Computed values

compound	symmetry	system	method	remark	result	lab value
MoP2 (molybdenum diphosphide)	C2/m	(100) facet, 14.9-Å-thick slab	DFT (PBEsol)	-	electronic DOS in a window of about ±0.2 eV centered on the Fermi energy 0.354 states/eV per atom	-
MoOs	P-6m2	-	DFT (PBE)	-	electronic DOS in a window of about ±0.2 eV centered on the Fermi energy 0.828 states/eV per atom; average band velocity magnitude at E_F 4.989 10⁵ m/s	-
TiMoSi4 (001)	P2/c	8.9-Å-thick slab	r2SCAN meta-GGA	-	electronic DOS in a window of about ±0.2 eV centered on the Fermi energy 0.524 states/eV per atom	-
In2Ga (010)	Fmmm	7.2-Å-thick slab	DFT (PBEsol)	doubtful	electronic DOS in a window of about ±0.2 eV centered on the Fermi energy 0.460 states/eV per atom	-
ordered NiSe0.5S0.5 (11-20)	P-6m2	3.6-Å-thick slab	DFT (PBE)	-	electronic DOS in a window of about ±0.2 eV centered on the Fermi energy 1.014 states/eV per atom	-
TaNbAsP	Imm2	(100) surface, 10.0 Å film	revPBE	-	electronic DOS in a window of about ±0.2 eV centered on the Fermi energy 0.546 states/eV per atom	-
rock-salt titanium(IV) carbide (110)	-	6.1-Å-thick slab	DFT (PBE)	-	electronic DOS in a window of about ±0.2 eV centered on the Fermi energy 0.237 states/eV per atom	-
dhcp cobalt metal (0001)	P63/mmc	18.2-Å-thick slab	rVV10	-	electronic DOS in a window of about ±0.2 eV centered on the Fermi energy 0.903 states/eV per atom; spin polarization P close to the Fermi level -65.73 %; largest atomic spin magnetic moment 1.712 Bohr magnetons	-
SnSTe	P3m1	2D slab, N = 2 layers	r2SCAN+D3(BJ)	-	electronic DOS in a window of about ±0.2 eV centered on the Fermi energy 0.273 states/eV per atom	-
CsCl-type LiAg (110)	-	8.9-Å-thick slab	r2SCAN meta-GGA	-	electronic DOS in a window of about ±0.2 eV centered on the Fermi energy 0.293 states/eV per atom	-
NaTl (sodium thallide)	-	(001) thin film, roughly 8 angstroms thick	LDA (VWN)	-	electronic DOS in a window of about ±0.2 eV centered on the Fermi energy 0.670 states/eV per atom	-
Ru3Ga	P63/mmc	-	optB88-vdW	-	electronic DOS in a window of about ±0.2 eV centered on the Fermi energy 1.425 states/eV per atom	-
HfIr3	-	(111) thin film, ≈9 Å thick, Hf → Zr substitution at the outermost Hf sites	revPBE	-	electronic DOS in a window of about ±0.2 eV centered on the Fermi energy 1.098 states/eV per atom	-
RuCuBC (010)	Amm2	7.0-Å-thick slab	r2SCAN meta-GGA	-	electronic DOS in a window of about ±0.2 eV centered on the Fermi energy 0.657 states/eV per atom	-
rock-salt nickelous oxide	-	-	DFT (PBE)	-	electronic DOS in a window of about ±0.2 eV centered on the Fermi energy 0.643 states/eV per atom	-
Cu3Al2	C2/m	-	PBE+D3(BJ)	-	electronic DOS in a window of about ±0.2 eV centered on the Fermi energy 0.223 states/eV per atom	-
TaGe2Sb	R3m	-	DFT (PBE)	-	electronic DOS in a window of about ±0.2 eV centered on the Fermi energy 0.547 states/eV per atom; average band velocity magnitude at E_F 3.902 10⁵ m/s	-
HfNbS4	P2/m	-	DFT-LDA	-	electronic DOS in a window of about ±0.2 eV centered on the Fermi energy 0.390 states/eV per atom	-
SnCuO2	P4mm	2D slab, N = 3 layers	DFT-LDA	doubtful	electronic DOS in a window of about ±0.2 eV centered on the Fermi energy 0.471 states/eV per atom	-
ordered PtS0.5Se1.5	Pm	-	r2SCAN+D3(BJ)	-	electronic DOS in a window of about ±0.2 eV centered on the Fermi energy 0.070 states/eV per atom	-
MoAl5	P6322	(10-10) surface, 4.2 Å film	r2SCAN meta-GGA	-	electronic DOS in a window of about ±0.2 eV centered on the Fermi energy 0.577 states/eV per atom	-
MgAg2 (001)	Immm	17.7-Å-thick slab	DFT (PBE)	-	electronic DOS in a window of about ±0.2 eV centered on the Fermi energy 0.306 states/eV per atom	-
Co2PtNi2 (11-20)	R3m	6.4-Å-thick slab	DFT (PBEsol)	-	electronic DOS in a window of about ±0.2 eV centered on the Fermi energy 1.386 states/eV per atom; spin polarization P close to the Fermi level -69.47 %; largest atomic spin magnetic moment 1.936 Bohr magnetons	-
IrPd2NiGe2	P-4m2	(001) surface, 19.3 Å film	DFT (PBE)	-	electronic DOS in a window of about ±0.2 eV centered on the Fermi energy 0.466 states/eV per atom	-
TaTiC2 (110)	P4/mmm	10.9-Å-thick slab	DFT (PBEsol)	-	electronic DOS in a window of about ±0.2 eV centered on the Fermi energy 0.321 states/eV per atom	-
Mn2Sb	P4/nmm	(100) surface, 5.8 Å film	DFT (PBEsol)	not the ground state	electronic DOS in a window of about ±0.2 eV centered on the Fermi energy 1.104 states/eV per atom; largest atomic spin magnetic moment 3.541 Bohr magnetons	-
pseudobrookite-type trititanium pentaoxide (001)	-	14.6-Å-thick slab	r2SCAN meta-GGA	-	electronic DOS in a window of about ±0.2 eV centered on the Fermi energy 0.453 states/eV per atom	-
TiIrSi2	Pmc21	(110) surface, 8.9 Å film	r2SCAN meta-GGA	-	electronic DOS in a window of about ±0.2 eV centered on the Fermi energy 0.415 states/eV per atom	-
Ti2CN	R-3m	-	r2SCAN meta-GGA	-	electronic DOS in a window of about ±0.2 eV centered on the Fermi energy 0.309 states/eV per atom; average band velocity magnitude at E_F 6.409 10⁵ m/s	-
CrAu4	I4/m	-	RPBE	-	electronic DOS in a window of about ±0.2 eV centered on the Fermi energy 0.431 states/eV per atom; spin polarization P close to the Fermi level 21.79 %; largest atomic spin magnetic moment 3.777 Bohr magnetons	ordered moment 3.2 μB (Au4X structure, for Cr, literature magnetic measurement)
Ni3Al4	C2/m	(001) surface, 13.6 Å film	DFT (PBE)	-	electronic DOS in a window of about ±0.2 eV centered on the Fermi energy 0.534 states/eV per atom	-
In (indium metal)	P63/mmc	(0001) facet, 13.6-Å-thick slab	rSCAN	doubtful	electronic DOS in a window of about ±0.2 eV centered on the Fermi energy 0.506 states/eV per atom	-